Simulation summary

Q: What does r²SCAN give for titanium monotelluride (space group P-6m2, no. 187)?
A: The volume is 21.2 Å³/atom.
Measurements on TiTe (P63/mmc) find a volume of 20.34 Å³/atom (diffraction).

Task: estimate the rev-vdW-DF2 result for Sn<sub>5</sub>Ge<sub>3</sub>O<sub>8</sub> (space group P4mm, no. 99) (+2.4% biaxial (001) strain at constant perpendicular cell length).
Answer: hole mass (harmonic mean over directions) 2.365 m_e, energy relative to the unstrained cell 9.886 meV/atom and mean in-plane stress, positive in tension 4.068 GPa